Simulation summary

Within HSE06, perovskite CaTcO₃ is found to have a calculated direct band gap of 2.62 eV.
O6 Pd2 Ti1 (P2/m) was studied in r2SCANh, where its calculated direct band gap equals 1.24 eV, its calculated band gap with SOC equals 1.05 eV, its density ρ equals 6.34 g/cm³ and its energy relative to the most stable decomposition products equals 41 meV/atom.
Au1 In1 O4 Zn2 (R3̄m) was studied in HSE06, where its calculated direct band gap equals 2.28 eV and its calculated band gap with SOC equals 1.05 eV.
Within HSE06, Ag2MgSnSe4 (I-42m) is found to have a calculated direct band gap of 1.02 eV.
Within r2SCAN+rVV10, GeSe (germanium selenide) (R3̄m) (without spin polarization) is found to have a calculated direct band gap of 0.27 eV. Experimentally, GeSe (Pnma) has a smallest direct gap of 1.15 eV (single crystal, room-temperature absorption).
Cr(BF4)F2 (P21/m) was studied in r2SCAN+U, where its calculated direct band gap equals 3.74 eV.
Within r2SCAN, MgScSbO5 (Cmc21) is found to have a calculated direct band gap of 3.87 eV.
Within r2SCAN+U, SrLaFe3O7 (Cmm2) is found to have a calculated direct band gap of 2.88 eV.